HfN (P63/mmc), (10-10) surface, 10.8 Å film by r²SCAN → density of states within about 0.2 eV of the Fermi level 0.358 states/eV per atom
PtSTe (P63mc), two-dimensional (2D) nanosheet, 3L by PBE+D3(BJ) → cleavage energy 1.01 J/m2
W2Mo2Se7Te (Pm), two-dimensional (2D) nanosheet, 1 ML by PBE+D3(BJ) → energy of formation -0.45 eV/atom
CrTiHfN3 (Imm2) by GGA-PBE → volume 10.2 Å³/atom
ScTaO4 (C2/m), (001) surface plane, 19.5 Å thick by GGA-PBE → ionization energy 6.67 eV
Mg4SnSiO8 (F-43m) by GGA-PBE → bulk modulus 142 GPa
GeSi7 (Amm2), neutral Si vacancy (site 1 of 5), periodic cell with 32 atoms by r²SCAN → computed gap between filled and empty levels 0.000 eV
InGaPAs (P3m1), Hg substituting for In (next to 3 As and 1 P), 1 in 8 by GGA-PBEsol → substitution energy 0.88 eV
HgSO4 (Pmn21) by r²SCAN → volume 12.8 Å³/atom; vs measured: volume 12.65 Å³/atom (diffraction)
TaNb2WO8 (Cmm2), Sb replacing Nb (site 2 of 2), 12.5% Sb doping by GGA-PBEsol → density of states within about 0.4 eV of the Fermi level 0.364 states/eV per atom
InTe (R3m), neutral In vacancy (site 1 of 2), 28-atom supercell at +1.2% (0001) epitaxial strain by SCAN → computed widest gap near the Fermi level 0.287 eV, computed gap between filled and empty levels 0.000 eV; vs measured: undoped InTe (I4/mcm): band gap 0.22 eV (polycrystal, optical absorption)
Fe (Fm-3m), (001) surface plane, 8.5 Å thick by r²SCAN (remark: doubtful) → work function 4.98 eV; vs measured: Fe (Im-3m): work function 4.4 eV ((001) face, approximate value)
Mg2CdZnS3O (Pm) by r²SCAN → hole mass (harmonic mean over directions) 0.707 m_e
CdHgTe2 (Pmn21), (100) surface plane, 9.2 Å thick by TPSS → electron affinity 3.86 eV
Ga3AlIn2N6 (P31m), (10-10) surface plane, 14.8 Å thick by GGA-PBEsol → surface energy 1.59 J/m2
Ge2Sb2S5 (P-3m1), sheet, 1 layer by r2SCAN+rVV10 → mean distance to the nearest neighbour 2.670 Å, height between the outermost atoms 12.71 Å, lattice constant a 3.844 Å